Calculated properties

Within HISS, B2 PdCu (Pm-3m, no. 221) (ε_biax = -1.5% in the (111) plane, all other strains zero) is found to have a calculated band gap of 0.00 eV. Measurements on unstrained PdCu (Pm-3m) find a band gap of 0 eV (metallic, no gap).